In the lab, V2O3 (R-3c) shows a volume of 9.86 Å³/atom (diffraction). corundum divanadium trioxide in #167 was studied in GGA-PBEsol, where its V/N equals 9 Å³/atom.

LaAu2Sn intermetallic in #225 was studied in MACE-MPA-0 (machine-learned potential), where its V/N equals 24 Å³/atom.

When Ru (P63/mmc) is measured, the volume is 13.57 Å³/atom (diffraction). hcp Ru in P63/mmc was studied in GGA-PBEsol, where its V/N equals 13 Å³/atom.

magnesium tin nitride in #160 was studied in MACE-MPA-0 (machine-learned potential), where its V/N equals 15 Å³/atom.

the silver titanium sulfide Ag4TiS4 in #121 was studied in GGA-PBEsol, where its V/N equals 21 Å³/atom.

SnWO5 in Pmc21 was studied in SevenNet-0 (machine-learned potential), where its V/N equals 18 Å³/atom.

the lanthanum ruthenium carbide LaRu3C2 in #191 was studied in CHGNet 0.3.0 (machine-learned potential), where its V/N equals 13 Å³/atom.

the cesium rubidium platinum chloride CsRbPtCl6 in #216 was studied in RPBE, where its V/N equals 32 Å³/atom.

As measured, TaSi2 (P6422) has a volume of 14.47 Å³/atom (diffraction). C40 tantalum disilicide was studied in GGA-PBEsol, where its V/N equals 14 Å³/atom.

In experiments on GaSe (P63/mmc), the volume is 24.24 Å³/atom (diffraction). Within PBE+D3(BJ), gamma-GaSe in R3m is found to have a V/N of 24 Å³/atom.

Al2Ga2P3As in #8 was studied in r2SCAN meta-GGA, where its V/N equals 21 Å³/atom.

Within GGA-PBEsol, the lanthanum rhodium silicide LaRhSi3 in #107 is found to have a V/N of 18 Å³/atom.

Experiment gives Ge (Fd-3m) a volume of 22.64 Å³/atom (298 K, diffraction). 4H-germanium was studied in PET-OMat-S (machine-learned potential), where its V/N equals 24 Å³/atom.

Within DFT-LDA, Mo3NbS3Se5 in #6 is found to have a V/N of 19 Å³/atom.

As measured, Au2P3 (C2/m) has a volume of 18.77 Å³/atom (diffraction). Within GGA-PBEsol, the gold phosphide Au2P3 in #12 is found to have a V/N of 19 Å³/atom.

In the lab, Zr (Im-3m) shows a volume of 23.72 Å³/atom (diffraction). zirconium in #225 was studied in PET-MAD-S 1.6 (machine-learned potential), where its V/N equals 24 Å³/atom.

Experimentally, Ga2S3 (Cc) has a volume of 21.34 Å³/atom (294 K, diffraction). Within MACE-MPA-0 (machine-learned potential), monoclinic digallium trisulfide in #9 is found to have a V/N of 23 Å³/atom.

Within GGA-PBE, indium gallium zinc oxide in #160 is found to have a V/N of 12 Å³/atom.

SnSi2Ge in #156 was studied in PET-OMAD-S (machine-learned potential), where its V/N equals 24 Å³/atom.

Measurements on MnS (F-43m) find a volume of 21.95 Å³/atom (diffraction). manganous sulfide in #139 was studied in PET-OMat-S (machine-learned potential), where its V/N equals 15 Å³/atom.

Experiment gives Cs2SnCl6 (Fm-3m) a volume of 30.97 Å³/atom (diffraction). Within PET-OMAD-S+D3(BJ) (machine-learned potential), vacancy-ordered double perovskite Cs2SnCl6 in Fm-3m is found to have a V/N of 28 Å³/atom.

Experimentally, Ti2O3 (R-3c) has a volume of 10.53 Å³/atom (diffraction). Th2S3-type Ti2O3 in Pnma was studied in GGA-PBE, where its V/N equals 9 Å³/atom.

Ga5As4Sb in #160 was studied in SevenNet-0 (machine-learned potential), where its V/N equals 25 Å³/atom.

the potassium silver gold arsenide K4AgAuAs2 in #12 was studied in revPBE, where its V/N equals 32 Å³/atom.